| Formula | Space group | System | Theory | Remark | Result | lab value |
|---|---|---|---|---|---|---|
| hcp ruthenium | - | +1% uniaxial strain along [1-100] | EAM (force field) | - | lowest ω$_{opt}$(Γ) (< 0 if imaginary) 163.3 1/cm | - |
| Ag1 Cs2 O2 Rb3 Te1 | Pmm2, orthorhombic | - | r²SCAN | - | ε(0) 8.2 | - |
| VFePt$_{2}$ intermetallic | P4/mmm, tetragonal | - | WC | doubtful: it includes the strain energy of another functional's geometry | formation energy -0.41 eV atom⁻¹ | - |
| Tl2MnSnSe4 | I-42m | - | GGA-PBEsol | - | formation energy -0.35 eV atom⁻¹ | - |
| TaCoRh intermetallic | C2/m, monoclinic | - | HSE | - | density of states within about 0.2 eV of the Fermi energy 0.406 states/eV per atom; Voigt–Reuss–Hill shear modulus 108.5 GPa; Hill-averaged Young's modulus 287.0 GPa; Hill-averaged Poisson ratio 0.323; longitudinal acoustic velocity (polycrystalline average) 5.453 km s⁻¹; transverse elastic wave velocity in the polycrystal 2.791 km s⁻¹ | - |
| GaPTe2 | R-3m | - | AM05 | - | average volume per atom 23.7 Å³/atom | - |
| Ba3 O6 Se1 | R$\bar{3}$, rhombohedral | - | rev-vdW-DF2 | - | computed minimum vertical band gap 2.818 eV | - |
| In1 S3 Si1 | P$\bar{3}$1m, trigonal | +0.5% biaxial strain in the (0001) plane | LDA | - | lowest ω$_{opt}$(Γ) (< 0 if imaginary) 51.24 1/cm | - |
| AgPt$_{5}$ intermetallic | P4/mmm, tetragonal | on the lattice of AgAl5 | HSE | - | computed band-gap energy 0.00 eV | - |
| Ge1 Mg2 Se4 | I$\bar{4}$2m, tetragonal | - | PET-OMat-S (machine-learned potential) | - | elastic stiffness constant C$_{44}$ 18.41 GPa; Hill-averaged Poisson ratio 0.310; longitudinal acoustic velocity (polycrystalline average) 3.374 km s⁻¹; transverse elastic wave velocity in the polycrystal 1.771 km s⁻¹; θ$_{D}$ from elastic constants 193.3 K | - |
| MgZn$_{3}$O$_{4}$ (magnesium zinc oxide) | P$\bar{4}$m2, tetragonal | - | GGA-PBEsol | - | lowest ω$_{opt}$(Γ) (< 0 if imaginary) 101.1 1/cm | - |
| La$_{2}$YGe (lanthanum yttrium germanide) | P4/mmm, tetragonal | - | PET-OMAD-S (machine-learned potential) | without LO-TO splitting | top zone-centre optical mode 166 1/cm | - |
| MoPtAl2 | P4/mmm | - | PET-MAD-S 1.6 (machine-learned potential) | doubtful: it relaxed to a cell whose proportions differ from the given one's by over 8%; without LO-TO splitting | top zone-centre optical mode 376 1/cm | - |
| MgCd$_{5}$Ir$_{4}$Ag$_{2}$ intermetallic | I4/mmm, tetragonal | - | r²SCAN | - | density of states within about 0.4 eV of the Fermi energy 0.475 states/eV per atom; maximum phonon frequency at Γ (simulation cell) 292.1 1/cm; Mg$_{3}$Ir$_{2}$Ag–Cd$_{3}$Ir$_{2}$Ag mixing energy (P4/mmm endmembers as reference) -9.736 meV atom⁻¹ | - |
| Na2PbSnCl6 | R3 | -3% uniaxial strain along [0001] | LDA | - | computed minimum vertical band gap 3.429 eV | - |
| LaCuOS | P4/nmm | at 5 GPa | r²SCAN | - | lattice constant a 3.930 Å; c-axis lattice parameter 8.323 Å; calculated density 6.471 g/cc; mean nearest-neighbour distance 2.356 Å; average distance from the La site to its 4 nearest neighbors 2.338 Å | LaCuOS (ZrCuSiAs type, P4/nmm) at ambient pressure: a = 3.993, c = 8.553 Å; LaCuOS (P4/nmm) at ambient pressure: density 6.14 g/cm³ (measured density) |
| MgCdZn4Se2Te4 | C222 | +3.6% shear strain between [100] and [010] | r²SCAN | - | lowest ω$_{opt}$(Γ) (< 0 if imaginary) 43.08 1/cm; orientationally averaged electronic relative permittivity ε$_{r}$,∞ 6.897; long-wavelength index of refraction (isotropic average) 2.626 | - |
| Ti$_{5}$WC$_{3}$ (titanium tungsten carbide) | P3m1, trigonal | - | r²SCAN | - | computed band-gap energy 0.00 eV | - |
| RbAg$_{3}$Te$_{2}$ (rubidium silver telluride) | P$\bar{3}$m1, trigonal | +1.6% biaxial strain in the (0001) plane, other dimensions held | r²SCAN | - | mean nearest-neighbour distance 2.869 Å; shortest Rb–neighbor distance in the first coordination shell 3.812 Å; distance from rubidium to the furthest atom in its first coordination sphere 3.812 Å | - |
| CaSn$_{2}$Te$_{3}$ (calcium tin telluride) | Immm, orthorhombic | on the lattice of CaPb2Te3 | GGA-PBEsol | - | computed minimum vertical band gap 0.744 eV | - |
| ScPt2Ga | I-4m2 | - | MACE-MPA-0 (machine-learned potential) | - | Voigt–Reuss–Hill shear modulus 27.73 GPa; Hill-averaged Young's modulus 78.66 GPa; elastic stiffness constant C$_{11}$ 190.3 GPa; elastic stiffness constant C$_{12}$ 178.0 GPa; elastic stiffness constant C$_{13}$ 121.1 GPa; elastic stiffness constant C$_{33}$ 221.8 GPa | - |
| Ca6 S3 Se1 Te2 | C2, monoclinic | on the lattice of Sr6Te2S3Se | GGA-PBEsol | - | lowest ω$_{opt}$(Γ) (< 0 if imaginary) 22.46 1/cm; orientationally averaged electronic relative permittivity ε$_{r}$,∞ 5.565; long-wavelength index of refraction (isotropic average) 2.359 | - |
| LaPt2Zn2 | P4/mmm | - | GGA-PBEsol | - | average volume per atom 19.1 Å³/atom | - |
| Ca2 Cl3 N3 Sr3 Zn1 | Cm, monoclinic | - | HISS | doubtful: it includes the strain energy of another functional's geometry | SrCaNCl–SrZnNCl mixing energy (R3m endmembers as reference) -54.53 meV atom⁻¹ | - |
| potassium tellurate | I4/mmm, tetragonal | - | MACE-MPA-0 (machine-learned potential) | - | elastic stiffness constant C$_{44}$ 22.80 GPa; Hill-averaged Poisson ratio 0.183; longitudinal acoustic velocity (polycrystalline average) 4.776 km s⁻¹; transverse elastic wave velocity in the polycrystal 2.976 km s⁻¹; θ$_{D}$ from elastic constants 386.6 K | - |
| indium tantalate | C2/m, monoclinic | -0.75% uniaxial strain along [010] | RS-DDH | - | computed minimum vertical band gap 6.531 eV | - |
| Ga1 S1 Se1 Tl1 | C2/m, monoclinic | -3% uniaxial strain along [100] | SCAN+rVV10 | - | ΔE vs. the undeformed cell 2.546 meV atom⁻¹; σ (uniaxial, tension positive) -1.098 GPa | - |
| Ga$_{2}$AlN$_{3}$ (gallium aluminum nitride) | Imm2, orthorhombic | +2% biaxial strain in the (001) plane | vdW-DF-cx | - | computed band-gap energy 2.41 eV | Ga2AlN3 (alloy, P63mc): band gap 4.09 eV (film, photoluminescence peak) |
| fcc iridium | Fm$\bar{3}$m, cubic | +1.6% biaxial strain in the (111) plane | r2SCAN+D3(BJ) | - | average volume per atom 14.4 Å³/atom | unstrained Ir (Fm-3m): volume 14.15 Å³/atom (diffraction) |
| Ge1 S2 Se6 Sn3 | P3m1, trigonal | +2.4% uniaxial strain along [1-100], other dimensions held | rVV10 | - | lowest ω$_{opt}$(Γ) (< 0 if imaginary) 14.55 1/cm | - |
| MoPdSe$_{4}$ (molybdenum palladium selenide) | P2$_{1}$/c, monoclinic | - | GGA-PBEsol | - | formation energy -0.32 eV atom⁻¹ | - |
| SrLi$_{4}$P$_{2}$ (strontium lithium phosphide) | R$\bar{3}$m, rhombohedral | - | LDA | - | computed band-gap energy 0.81 eV | - |